1. In2Te2S in Imm2: HSE lattice thermal conductivity along a at 300 K by the Boltzmann equation in HSE06 5.76 W/(m K), lattice thermal conductivity along b at 300 K by the Boltzmann equation in HSE06 2.67 W/(m K), lattice thermal conductivity along c at 300 K by the Boltzmann equation in HSE06 2.21 W/(m K), free path beyond which half of the heat is carried at 300 K by the Boltzmann equation in HSE06 46.0 nm, mean lattice thermal conductivity with one isotope of each element at 300 K by the Boltzmann equation in HSE06 3.58 W/(m K), share of the heat-carrying phonons' scattering that is by four-phonon collisions at 300 K by the Boltzmann equation in HSE06 24.8 %
2. monoclinic FeCr2S4 in C2/m: HSE (remark: without scattering by spins) lattice thermal conductivity along a at 300 K by the Boltzmann equation in HSE06 4.15 W/(m K), lattice thermal conductivity along b at 300 K by the Boltzmann equation in HSE06 9.27 W/(m K), lattice thermal conductivity along c at 300 K by the Boltzmann equation in HSE06 6.30 W/(m K), mean lattice thermal conductivity with one isotope of each element at 300 K by the Boltzmann equation in HSE06 6.53 W/(m K), lattice thermal conductivity in its best direction at 300 K by the Boltzmann equation in HSE06 9.27 W/(m K) [measured: FeCr2S4 (Fd-3m): thermal conductivity = 2.8 W/(m K) (polycrystal, 295 K, comparison method at room temperature); FeCr2S4 (spinel, Fd-3m): thermal conductivity = 2.8 W/(m K) (polycrystal, 298 K, hot-pressed, over 90% dense, comparison method)]